Simulation summary

We ran r2SCAN on rhombohedral K₂ScInCl₆ (potassium scandium indium chloride) in R-3 and found that its highest zone-centre vibration of the computed cell is 274.9 cm⁻¹.
We ran r2SCAN on triclinic Cu1 Ga1 Hg2 S1 Se3 in P1 and found that its density is 6.809 g/cm³, its mean distance to the nearest neighbour is 2.410 Å, its lattice constant a is 5.862 Å, its lattice constant b is 5.862 Å, its lattice constant c is 7.022 Å and its mean distance from Se to its 4 nearest neighbours is 2.551 Å.
We ran vdW-DF3-opt1 on rhombohedral Bi2 Ge1 S2 Te2 in R3m and found that its lowest optical phonon at the zone centre (negative if imaginary) is 33.40 cm⁻¹.
We ran PBEsol on cubic B1 N1 in F-43m (uniaxially strained by +1.2% along [001]) (remark: without LO-TO splitting) and found that its top optical phonon is 1044 cm⁻¹. Measurements on unstrained B1 N1 (zinc blende (cubic), F-43m) find a highest zone-centre phonon of 1056 cm⁻¹ (Raman scattering).
When ZnB2SiO6 in R-3 is calculated with MACE-MPA-0 (machine-learned potential), the elastic constant C44 is 40.79 GPa, the Poisson's ratio (Hill average) is 0.300, the longitudinal speed of sound in a polycrystal is 8.405 km/s, the transverse speed of sound in a polycrystal is 4.496 km/s and the elastic Debye temperature is 730.1 K.
When tetragonal ordered Mg₀.₅Cd₀.₂₅Zn₀.₂₅O in P-4m2 (+3% (001) biaxial strain) is calculated with MACE-MPA-0 (machine-learned potential), the volume is 13.5 Å³ per atom.
We ran r2SCAN on rhombohedral Al4 As4 B1 Sb1 in R3m (fixed Ga₄BAs₄Sb cell) and found that its mean distance to the nearest neighbour is 2.366 Å and its mean distance from the Al site to its 4 nearest neighbours is 2.469 Å.
We ran SevenNet-0 (machine-learned potential) on tetragonal Be1 Mg3 N2 O1 in P4/mmm and found that its bulk modulus is 131 GPa.
We ran rVV10 on hexagonal Mo1 S2 Se2 Ta1 in P-6m2 and found that its elastic constant C33 is 57.37 GPa, its elastic constant C44 is 9.73 GPa and its Poisson's ratio (Hill average) is 0.272.
We ran r2SCAN on tetragonal SrLaRu₂Sn₂ intermetallic in P4mm (remark: doubtful) and found that its resistivity at 300 K is 109.2 μΩ cm.
We ran r2SCAN on tetragonal Ag₂CdSnSe₄ (silver cadmium tin selenide) in I-42m (+4.5% (110) biaxial strain) and found that its volume is 29.3 Å³ per atom.
When trigonal YScCu₂Ge₂ (yttrium scandium copper germanide) in P3m1 is calculated with SevenNet-l3i5 (machine-learned potential), the lowest optical phonon at the zone centre (negative if imaginary) is 77.73 cm⁻¹.